DFT results

(001) theta-CuGa2 surface, 17.3 Å thick layer
functional: DFT-PBEsol
mean distance to the closest neighbouring atom: 2.560 Å
slab thickness between the outermost nuclei: 15.09 Å
shortest interatomic distance: 2.504 Å

RuRhCoAl3 intermetallic [#38], (010) face, 10.3 Å thick layer
functional: DFT-r2SCAN
average DOS within approximately ±0.2 eV of the Fermi level: 0.404 states/eV per atom

stannite Cu2CdSnSe4 [I-42m], neutral Sn interstitial, 32-atom cell, from the pure elements
functional: PW91
remark: doubtful: it includes the strain energy of another functional's geometry
formation energy: 2.44 eV

Al2Cu intermetallic [#10], (001) face, 6.6 Å thick layer
functional: DFT-r2SCAN
remark: doubtful: it includes the strain energy of another functional's geometry
specific surface energy: 1.02 J/m^2

magnesium zinc oxide MgZnO2 [#156]
functional: PW91
V/N: 12.3 Å³/atom

GaAl2P2As [Imm2], (010) surface, 5.9 Å film
functional: HSE06@PBE
computed minimum direct band gap: 1.287 eV

Al3P2As [Imm2], (010) surface, 11.7 Å film
functional: HSE06@PBE
ionization potential (IP): 5.95 eV

(010) MnP-type CoAs surface, 7.0 Å thick layer
functional: r2SCAN+rVV10
remark: doubtful: it includes the strain energy of another functional's geometry
specific surface energy: 1.58 J/m^2

MgZnAsCl [#156], 2D form, 2L
functional: PBE+D3(BJ)
cleaving energy: 0.38 J/m^2

Al6SbP2As3 [#157]
functional: GFN1-xTB (tight binding)
bulk elastic modulus: 70 GPa

S-MgCuAl2
functional: DFT-r2SCAN
average DOS within approximately ±0.4 eV of the Fermi level: 0.248 states/eV per atom

LaRu3B2 [P6/mmm]
functional: r2SCAN+SOC
V/N: 13.6 Å³/atom
experiment: volume 13.63 Å³/atom (diffraction)